{"formula": "ZrMnZnCu3", "sg": "R3m", "xc": "PBEsol", "mass density [g/cm3]": 8.116, "average nearest-neighbor distance ⟨dNN⟩ [angstrom]": 2.565, "lattice parameter along the a axis [angstrom]": 4.888, "c-axis length [angstrom]": 11.93, "average bond length from Zn to its 6 closest atoms [angstrom]": 2.438, "average bond length from Cu to its 6 closest atoms [angstrom]": 2.442}
{"formula": "tetragonal Sc₃IrRhSn", "sg": "I4/mmm", "xc": "r2SCAN", "mass density [g/cm3]": 8.082, "average nearest-neighbor distance ⟨dNN⟩ [angstrom]": 2.836, "lattice parameter along the a axis [angstrom]": 4.472, "c-axis length [angstrom]": 22.55, "average bond length from Ir to its 13 closest atoms [angstrom]": 2.948, "average bond length from Rh to its 13 closest atoms [angstrom]": 2.948}
{"formula": "tetragonal Yb₄H₄BrCl₃", "sg": "I4mm", "xc": "HSE06", "mass density [g/cm3]": 6.513, "average nearest-neighbor distance ⟨dNN⟩ [angstrom]": 2.520, "lattice parameter along the a axis [angstrom]": 5.353, "c-axis length [angstrom]": 15.70, "average bond length from Cl to its 13 closest atoms [angstrom]": 3.313, "average bond length from Br to its 13 closest atoms [angstrom]": 3.397}
{"formula": "hexagonal LuPdPb", "sg": "P6̄2m", "xc": "r2SCAN", "mass density [g/cm3]": 12.41, "average nearest-neighbor distance ⟨dNN⟩ [angstrom]": 2.894, "average bond length from Pd to its 9 closest atoms [angstrom]": 2.946}
{"formula": "monoclinic HfZrNb₄Mo₂B₈", "sg": "P2/m", "xc": "r2SCAN", "mass density [g/cm3]": 7.724, "average nearest-neighbor distance ⟨dNN⟩ [angstrom]": 2.293, "lattice parameter along the a axis [angstrom]": 5.657, "length of lattice vector b [angstrom]": 3.268, "c-axis length [angstrom]": 10.86, "angle β between the conventional lattice vectors a and c [degrees]": 100.0}
{"formula": "orthorhombic Cd₃HgS₄", "sg": "Amm2", "xc": "r2SCAN", "mass density [g/cm3]": 5.135, "average nearest-neighbor distance ⟨dNN⟩ [angstrom]": 2.518, "lattice parameter along the a axis [angstrom]": 4.212, "length of lattice vector b [angstrom]": 10.08, "c-axis length [angstrom]": 10.15, "average bond length from Hg to its 4 closest atoms [angstrom]": 2.576}
{"formula": "rhombohedral Ag₇Au₂Cu₆", "sg": "R3", "xc": "PBEsol", "mass density [g/cm3]": 10.60, "average nearest-neighbor distance ⟨dNN⟩ [angstrom]": 2.565, "lattice parameter along the a axis [angstrom]": 7.303, "c-axis length [angstrom]": 15.57, "average bond length from Au to its 6 closest atoms [angstrom]": 2.661, "average bond length from Ag to its 6 closest atoms [angstrom]": 2.623}
{"formula": "tetragonal Ru₂Ge₃", "sg": "I4/mmm", "xc": "r2SCAN", "mass density [g/cm3]": 9.588, "average nearest-neighbor distance ⟨dNN⟩ [angstrom]": 2.592, "average bond length from Ge to its 14 closest atoms [angstrom]": 2.847, "observed": "Ru2Ge3 (orthorhombic, Pbcn): density = 9.23 g/cm³"}
{"formula": "orthorhombic Sr₂Te₅Se", "sg": "Cmm2", "xc": "HSE06", "mass density [g/cm3]": 5.720, "average nearest-neighbor distance ⟨dNN⟩ [angstrom]": 2.886, "lattice parameter along the a axis [angstrom]": 10.95, "length of lattice vector b [angstrom]": 11.05, "c-axis length [angstrom]": 4.279, "mean nearest-neighbor distance dNN(Te) [angstrom]": 2.699}
{"formula": "monoclinic ZnTa₂O₆", "sg": "C2/m", "xc": "r2SCAN", "mass density [g/cm3]": 7.864, "average nearest-neighbor distance ⟨dNN⟩ [angstrom]": 1.877, "lattice parameter along the a axis [angstrom]": 9.833, "length of lattice vector b [angstrom]": 3.785, "c-axis length [angstrom]": 6.516, "angle β between the conventional lattice vectors a and c [degrees]": 114.3}
{"formula": "orthorhombic Cd₃PbSSeTe₂", "sg": "Fmmm", "xc": "r2SCAN", "mass density [g/cm3]": 7.119, "average nearest-neighbor distance ⟨dNN⟩ [angstrom]": 2.916, "lattice parameter along the a axis [angstrom]": 8.408, "length of lattice vector b [angstrom]": 11.98, "c-axis length [angstrom]": 16.87, "average bond length from Pb to its 6 closest atoms [angstrom]": 3.052}
{"formula": "monoclinic In₂Al₅GaSe₄S₄", "sg": "Cm", "xc": "HSE06+D3", "mass density [g/cm3]": 3.698, "average nearest-neighbor distance ⟨dNN⟩ [angstrom]": 2.422, "lattice parameter along the a axis [angstrom]": 33.71, "length of lattice vector b [angstrom]": 3.710, "c-axis length [angstrom]": 6.426, "angle β between the conventional lattice vectors a and c [degrees]": 101.0}
{"formula": "monoclinic La₅TlSe₂S₂", "sg": "Cm", "xc": "r2SCAN", "mass density [g/cm3]": 6.481, "average nearest-neighbor distance ⟨dNN⟩ [angstrom]": 3.005, "lattice parameter along the a axis [angstrom]": 13.70, "length of lattice vector b [angstrom]": 6.116, "c-axis length [angstrom]": 9.688, "angle β between the conventional lattice vectors a and c [degrees]": 134.9}
{"formula": "Zr2AlN", "sg": "C2/m", "xc": "r2SCAN", "mass density [g/cm3]": 5.650, "average nearest-neighbor distance ⟨dNN⟩ [angstrom]": 2.447, "average bond length from Al to its 12 closest atoms [angstrom]": 3.113}
{"formula": "YbAsO4", "sg": "I41/amd", "xc": "HSE06", "mass density [g/cm3]": 6.899, "average nearest-neighbor distance ⟨dNN⟩ [angstrom]": 1.781, "lattice parameter along the a axis [angstrom]": 6.949, "c-axis length [angstrom]": 6.221, "average bond length from As to its 4 closest atoms [angstrom]": 1.688, "observed": "a = 6.971, c = 6.24 Å (diffraction)"}
{"formula": "triclinic LaYRu₂Pb₂Si₂", "sg": "P1̄", "xc": "r2SCAN", "mass density [g/cm3]": 8.620, "average nearest-neighbor distance ⟨dNN⟩ [angstrom]": 2.615, "lattice parameter along the a axis [angstrom]": 6.262, "length of lattice vector b [angstrom]": 6.267, "c-axis length [angstrom]": 9.349, "average bond length from La to its 14 closest atoms [angstrom]": 3.352}
{"formula": "Sc4Pb5Ge3", "sg": "Cm", "xc": "PBEsol", "mass density [g/cm3]": 8.818, "average nearest-neighbor distance ⟨dNN⟩ [angstrom]": 2.935, "lattice parameter along the a axis [angstrom]": 8.349, "length of lattice vector b [angstrom]": 8.360, "c-axis length [angstrom]": 8.015, "angle β between the conventional lattice vectors a and c [degrees]": 105.1}
{"formula": "triclinic Cu₂ZnGeTeSe₃", "sg": "P1", "xc": "r2SCAN", "mass density [g/cm3]": 5.662, "average nearest-neighbor distance ⟨dNN⟩ [angstrom]": 2.430, "lattice parameter along the a axis [angstrom]": 5.707, "length of lattice vector b [angstrom]": 5.712, "c-axis length [angstrom]": 6.934, "average bond length from Te to its 4 closest atoms [angstrom]": 2.576}
{"formula": "orthorhombic TiTaCoRuAl₄", "sg": "Pmm2", "xc": "r2SCAN", "mass density [g/cm3]": 6.834, "average nearest-neighbor distance ⟨dNN⟩ [angstrom]": 2.618, "average bond length from Co to its 12 closest atoms [angstrom]": 2.647, "average bond length from Ru to its 12 closest atoms [angstrom]": 2.647}
{"formula": "CoNiB2", "sg": "Amm2", "xc": "r2SCAN", "mass density [g/cm3]": 7.453, "average nearest-neighbor distance ⟨dNN⟩ [angstrom]": 1.930, "average bond length from Co to its 7 closest atoms [angstrom]": 2.119, "average bond length from Ni to its 7 closest atoms [angstrom]": 2.126}
{"formula": "HfZr2AlC", "sg": "Cmc21", "xc": "r2SCAN", "mass density [g/cm3]": 7.425, "average nearest-neighbor distance ⟨dNN⟩ [angstrom]": 2.414, "lattice parameter along the a axis [angstrom]": 3.386, "length of lattice vector b [angstrom]": 11.58, "c-axis length [angstrom]": 9.127, "average bond length from Zr to its 2 closest atoms [angstrom]": 2.320}
{"formula": "monoclinic Ba₂Mg₂Au₂SiGe₃", "sg": "C2", "xc": "r2SCAN", "mass density [g/cm3]": 6.997, "average nearest-neighbor distance ⟨dNN⟩ [angstrom]": 2.762, "lattice parameter along the a axis [angstrom]": 6.414, "length of lattice vector b [angstrom]": 11.11, "c-axis length [angstrom]": 6.413, "angle β between the conventional lattice vectors a and c [degrees]": 90.56}
{"formula": "monoclinic Bi₂SbAs₅Te₆", "sg": "Pm", "xc": "r2SCAN", "mass density [g/cm3]": 6.606, "average nearest-neighbor distance ⟨dNN⟩ [angstrom]": 2.770, "lattice parameter along the a axis [angstrom]": 7.163, "length of lattice vector b [angstrom]": 4.161, "c-axis length [angstrom]": 14.42, "angle β between the conventional lattice vectors a and c [degrees]": 100.7}
{"formula": "Ba3MgZn5Sb6", "sg": "P31m", "xc": "r2SCAN", "mass density [g/cm3]": 5.572, "average nearest-neighbor distance ⟨dNN⟩ [angstrom]": 2.885, "lattice parameter along the a axis [angstrom]": 7.989, "c-axis length [angstrom]": 8.055, "average bond length from Zn to its 4 closest atoms [angstrom]": 2.760, "average bond length from Mg to its 4 closest atoms [angstrom]": 2.832}